Calculated properties

Crystal  Space group  Case  Theory  Remark  Result  experiment
RhCo2Ir2Al5  P4/mmm  lattice fixed to that of RhCo2Ni2Al5  DFT-r2SCAN  -  elastic stiffness c13 199.8 GPa; elastic stiffness c33 402.1 GPa; elastic stiffness c44 173.0 GPa; largest single-site spin moment (m_max) 0.564 Bohr magnetons; Poisson's ratio ν_H in the Hill approximation 0.269; longitudinal sound velocity v_l (polycrystalline) 6.827 km s⁻¹  -
Co7Ni2  P-31m  -  DFT-r2SCAN  -  elastic stiffness c13 113.4 GPa; elastic stiffness c33 425.0 GPa; elastic stiffness c44 84.67 GPa; largest single-site spin moment (m_max) 2.010 Bohr magnetons; Poisson's ratio ν_H in the Hill approximation 0.304; longitudinal sound velocity v_l (polycrystalline) 6.175 km s⁻¹  -
Mg2TiPb  P4/mmm  -  SG4  -  elastic stiffness c13 35.16 GPa; elastic stiffness c33 116.7 GPa; elastic stiffness c44 50.48 GPa; Poisson's ratio ν_H in the Hill approximation 0.228; longitudinal sound velocity v_l (polycrystalline) 4.476 km s⁻¹; aggregate shear-wave velocity V_S 2.658 km s⁻¹  -
Au2AgIn  I4/mmm  -  DFT-PBEsol  -  elastic stiffness c13 123.3 GPa; elastic stiffness c33 143.3 GPa; elastic stiffness c44 36.93 GPa; Poisson's ratio ν_H in the Hill approximation 0.418; longitudinal sound velocity v_l (polycrystalline) 3.309 km s⁻¹; aggregate shear-wave velocity V_S 1.244 km s⁻¹  -
MnPt2PdCo2  P4mm  -  rVV10  -  elastic stiffness c13 128.3 GPa; elastic stiffness c33 199.1 GPa; elastic stiffness c44 88.38 GPa; largest single-site spin moment (m_max) 3.029 Bohr magnetons; magnetocrystalline anisotropy per atom (positive favours an easy axis over an easy plane) 0.410 meV per atom; magnetocrystalline anisotropy energy density (positive for an easy axis) 4.713 MJ/m³  -
Mo2IrO6  P-3m1  -  DFT-r2SCAN  not the ground state  elastic stiffness c13 197.8 GPa; elastic stiffness c33 488.6 GPa; elastic stiffness c44 155.9 GPa; largest single-site spin moment (m_max) 1.411 Bohr magnetons; Poisson's ratio ν_H in the Hill approximation 0.359; longitudinal sound velocity v_l (polycrystalline) 6.855 km s⁻¹  -
NaCdAsO4  I-4  -  DFT-PBEsol  -  elastic stiffness c13 27.01 GPa; elastic stiffness c33 41.89 GPa; elastic stiffness c44 20.80 GPa; Poisson's ratio ν_H in the Hill approximation 0.316; longitudinal sound velocity v_l (polycrystalline) 3.709 km s⁻¹; aggregate shear-wave velocity V_S 1.924 km s⁻¹  -
MoNi4  R-3m  -  DFT-PBEsol  -  elastic stiffness c13 132.2 GPa; elastic stiffness c33 414.4 GPa; elastic stiffness c44 88.94 GPa; largest single-site spin moment (m_max) 0.571 Bohr magnetons; Poisson's ratio ν_H in the Hill approximation 0.353; longitudinal sound velocity v_l (polycrystalline) 5.847 km s⁻¹  -
LiIn2AsS2  I-4m2  -  DFT-PBEsol  -  elastic stiffness c13 34.09 GPa; elastic stiffness c33 45.19 GPa; elastic stiffness c44 25.47 GPa; Poisson's ratio ν_H in the Hill approximation 0.302; longitudinal sound velocity v_l (polycrystalline) 4.015 km s⁻¹; aggregate shear-wave velocity V_S 2.137 km s⁻¹  -
Be2CuInTe4  I-42m  -  DFT-PBEsol  -  elastic stiffness c13 43.02 GPa; elastic stiffness c33 81.62 GPa; elastic stiffness c44 36.66 GPa; Poisson's ratio ν_H in the Hill approximation 0.285; longitudinal sound velocity v_l (polycrystalline) 4.030 km s⁻¹; aggregate shear-wave velocity V_S 2.211 km s⁻¹  -
AlMnPd6  P4/mmm  -  DFT-r2SCAN  -  elastic stiffness c13 155.7 GPa; elastic stiffness c33 203.1 GPa; elastic stiffness c44 83.08 GPa; largest single-site spin moment (m_max) 4.237 Bohr magnetons; Poisson's ratio ν_H in the Hill approximation 0.388; longitudinal sound velocity v_l (polycrystalline) 4.702 km s⁻¹  -
Mn5Rh  P4/mmm  -  DFT-r2SCAN  -  elastic stiffness c13 84.16 GPa; elastic stiffness c33 101.4 GPa; elastic stiffness c44 85.44 GPa; largest single-site spin moment (m_max) 4.005 Bohr magnetons; Poisson's ratio ν_H in the Hill approximation 0.288; longitudinal sound velocity v_l (polycrystalline) 4.799 km s⁻¹  -
1T-TaS2  -  -  r2SCAN+D3(BJ)  -  elastic stiffness c13 12.04 GPa; elastic stiffness c33 51.33 GPa; elastic stiffness c44 16.07 GPa; Poisson's ratio ν_H in the Hill approximation 0.216  -
CrAl  P4/nmm  -  DFT-r2SCAN  -  elastic stiffness c13 119.5 GPa; elastic stiffness c33 234.2 GPa; elastic stiffness c44 152.2 GPa; Poisson's ratio ν_H in the Hill approximation 0.221; longitudinal sound velocity v_l (polycrystalline) 8.027 km s⁻¹; aggregate shear-wave velocity V_S 4.804 km s⁻¹  -
Os2B3  P63/mmc  -  DFT-r2SCAN  doubtful  elastic stiffness c13 204.5 GPa  -
Mg2PbH6  P-31m  -  DFT-PBEsol  -  elastic stiffness c13 29.44 GPa; elastic stiffness c33 49.32 GPa; elastic stiffness c44 29.64 GPa; Poisson's ratio ν_H in the Hill approximation 0.294; longitudinal sound velocity v_l (polycrystalline) 4.178 km s⁻¹; aggregate shear-wave velocity V_S 2.257 km s⁻¹  -
CoNi3  P4/nmm  -  DFT-r2SCAN  -  elastic stiffness c13 168.8 GPa; elastic stiffness c33 310.9 GPa; elastic stiffness c44 147.5 GPa; largest single-site spin moment (m_max) 1.941 Bohr magnetons; Poisson's ratio ν_H in the Hill approximation 0.286; longitudinal sound velocity v_l (polycrystalline) 6.274 km s⁻¹  CoNi3 (alloy, Fm-3m): ordered moment 1.9 μB (for Co, neutron diffuse scattering)
Ca6SO2I6  P-31m  -  rVV10  -  elastic stiffness c13 11.60 GPa; elastic stiffness c33 41.41 GPa; elastic stiffness c44 7.41 GPa; Poisson's ratio ν_H in the Hill approximation 0.339  -
Rb2LiAuH6  I4/mmm  -  DFT-r2SCAN  -  elastic stiffness c13 9.51 GPa; elastic stiffness c33 26.62 GPa; elastic stiffness c44 12.88 GPa; Poisson's ratio ν_H in the Hill approximation 0.199; longitudinal sound velocity v_l (polycrystalline) 2.796 km s⁻¹; aggregate shear-wave velocity V_S 1.714 km s⁻¹  -
UNi6Ge6  P6/mmm  -  DFT-PBEsol  -  elastic stiffness c13 102.7 GPa; elastic stiffness c33 367.3 GPa; elastic stiffness c44 45.94 GPa; largest single-site spin moment (m_max) 1.739 Bohr magnetons; Poisson's ratio ν_H in the Hill approximation 0.350; longitudinal sound velocity v_l (polycrystalline) 4.931 km s⁻¹  -
InAsS4  I-4  -  HISS+SOC  -  elastic stiffness c13 18.07 GPa; elastic stiffness c33 33.39 GPa; elastic stiffness c44 17.70 GPa; Poisson's ratio ν_H in the Hill approximation 0.242; longitudinal sound velocity v_l (polycrystalline) 3.147 km s⁻¹; aggregate shear-wave velocity V_S 1.837 km s⁻¹  -
SrLa2HfO6  R-3  -  DFT-r2SCAN  -  elastic stiffness c13 42.32 GPa; elastic stiffness c33 151.7 GPa; elastic stiffness c44 45.03 GPa; Poisson's ratio ν_H in the Hill approximation 0.277; longitudinal sound velocity v_l (polycrystalline) 5.091 km s⁻¹; aggregate shear-wave velocity V_S 2.826 km s⁻¹  -
ordered Sr0.5Ca0.5InAlTe4  P422  -  DFT-r2SCAN  -  elastic stiffness c13 12.79 GPa; elastic stiffness c33 67.63 GPa; elastic stiffness c44 13.75 GPa; Poisson's ratio ν_H in the Hill approximation 0.263; longitudinal sound velocity v_l (polycrystalline) 3.033 km s⁻¹; aggregate shear-wave velocity V_S 1.720 km s⁻¹  -
TlPb2F5  I4/mmm  -  r2SCAN+rVV10  -  elastic stiffness c13 14.52 GPa; elastic stiffness c33 45.68 GPa; elastic stiffness c44 14.46 GPa; Poisson's ratio ν_H in the Hill approximation 0.288  -
Sr2SeI2  R-3m  -  DFT (LDA)  -  elastic stiffness c13 15.75 GPa; elastic stiffness c33 35.01 GPa; elastic stiffness c44 12.21 GPa; Poisson's ratio ν_H in the Hill approximation 0.274  -
MgZrTe2  P6_3/mmc  -  DFT-r2SCAN  -  elastic stiffness c13 52.35 GPa; elastic stiffness c33 123.5 GPa; elastic stiffness c44 48.40 GPa; Poisson's ratio ν_H in the Hill approximation 0.269; longitudinal sound velocity v_l (polycrystalline) 4.423 km s⁻¹; aggregate shear-wave velocity V_S 2.488 km s⁻¹  -
Sr2CoH5  I4mm  -  DFT (LDA)  -  elastic stiffness c13 25.49 GPa; elastic stiffness c33 109.7 GPa; elastic stiffness c44 29.28 GPa; Poisson's ratio ν_H in the Hill approximation 0.239; longitudinal sound velocity v_l (polycrystalline) 4.814 km s⁻¹; aggregate shear-wave velocity V_S 2.818 km s⁻¹  -
MoS2  R-3m  lattice fixed to that of NbS2  GFN1-xTB (tight binding)  -  elastic stiffness c13 66.14 GPa; elastic stiffness c33 236.2 GPa; elastic stiffness c44 23.78 GPa; Poisson's ratio ν_H in the Hill approximation 0.314  -
Cu2Al  I4/mmm  -  DFT-PBEsol  -  elastic stiffness c13 118.5 GPa; elastic stiffness c33 216.6 GPa; elastic stiffness c44 106.8 GPa; Poisson's ratio ν_H in the Hill approximation 0.363  -
NaAlS2  P-3m1  -  PBEsol+D3(BJ)  -  elastic stiffness c13 24.20 GPa; elastic stiffness c33 127.9 GPa; elastic stiffness c44 36.55 GPa; Poisson's ratio ν_H in the Hill approximation 0.224; longitudinal sound velocity v_l (polycrystalline) 6.855 km s⁻¹; aggregate shear-wave velocity V_S 4.089 km s⁻¹  -
Ag2UO4  I4/mmm  -  DFT-PBEsol  -  elastic stiffness c13 71.08 GPa; elastic stiffness c33 214.7 GPa; elastic stiffness c44 10.02 GPa; Poisson's ratio ν_H in the Hill approximation 0.393  -
Sc2Al2GaN5  R-3m  -  DFT-r2SCAN  -  elastic stiffness c13 91.28 GPa; elastic stiffness c33 535.2 GPa; elastic stiffness c44 128.4 GPa; Poisson's ratio ν_H in the Hill approximation 0.241; longitudinal sound velocity v_l (polycrystalline) 9.511 km s⁻¹; aggregate shear-wave velocity V_S 5.555 km s⁻¹  -